| formula | symmetry | system | method | theoretical energy band gap [eV] | measured |
|---|---|---|---|---|---|
| WZ indium phosphide | - | - | revPBE | 0.6 | InP (P63mc): band gap 1.42 eV (nanostructure, 300 K, photoluminescence) |
| 1T-hafnium diselenide | - | - | HSE06 | 0.9 | band gap 1.1 eV |
| Ta₂O₅ (tantalum pentoxide) | Pbam, no. 55 | - | HSE06@PBE | 4.8 | Ta2O5 (phase not stated): band gap 4.2 eV (300 K) |
| NaLi₂F₃ | Immm, no. 71 | - | GW (G₀W₀@PBE) | 11.8 | - |
| Ta₂O₄Se | C2/m, no. 12 | at 6 GPa | LDA | 0.0 | - |
| CuGaW₂O₈ | C2/c, no. 15 | (100)-plane biaxial strain: -1% | PBE0 | 2.4 | - |
| ScAlSe₂Te | R3m, no. 160 | - | LDA | 0.5 | - |
| W2MoN3 | Immm | - | LDA | 0.0 | - |
| ordered Mg₀.₂₅Cd₀.₅Zn₀.₂₅O | P3m1, no. 156 | - | HSE06@PBE | 1.8 | - |
| cubic lithium iodide | - | - | PBEsol | 4.3 | optical gap 5.94 eV (lowest exciton peak) |
| SnS₂ (tin disulfide) | - | two-dimensional structure | HSE06@PBE | 2.3 | - |
| GeSb₂Se₂Te₂ | - | two-dimensional structure, +2% in-plane uniaxial strain perpendicular to the shortest lattice vector | HSE06@PBE | 0.7 | - |